YIn2Ga2As5 in Immm, orthorhombic
functional: hybrid DFT (HSE06)
computed electronic band gap: 0.00 eV

yttrium ruthenate pyrochlore
functional: DFT-PBEsol
computed electronic band gap: 0.00 eV

TiCuAgF8 in P3m1, trigonal, at 4 gigapascals
functional: DFT-PBEsol
computed electronic band gap: 0.00 eV

In2SnSe in Pmn21, orthorhombic
functional: BEEF-vdW
computed electronic band gap: 0.00 eV

La3Ag3Sb4 in I-43d, cubic, at the lattice parameters of La3Au3Sb4
functional: hybrid DFT (HSE06)
computed electronic band gap: 0.82 eV

CdAsP in C2, monoclinic
functional: BEEF-vdW
computed electronic band gap: 0.00 eV

Sr2Pd3CuBi4 in P-4m2, tetragonal
functional: TM
computed electronic band gap: 0.00 eV

Nb7C2N5 in Immm, orthorhombic, (010) biaxial strain, ε = +2%
functional: DFT (r2SCAN)
computed electronic band gap: 0.00 eV

CoGeF4 in C2/c, monoclinic, at 3 gigapascals
functional: DFT (LDA)
remark: doubtful: the gap is so narrow that the bands may be crossed or inverted
computed electronic band gap: 0.10 eV

In6PAs2Sb3 in Cm, monoclinic
functional: DFT (LDA)
computed electronic band gap: 0.00 eV

Ta2Cd in Fmmm, orthorhombic
functional: WC
computed electronic band gap: 0.00 eV

In6S7 in P21/m
functional: hybrid DFT (HSE06)
computed electronic band gap: 0.83 eV
experimental value: band gap = 0.64 eV (single crystal, electrical conductivity and Hall coefficient against temperature)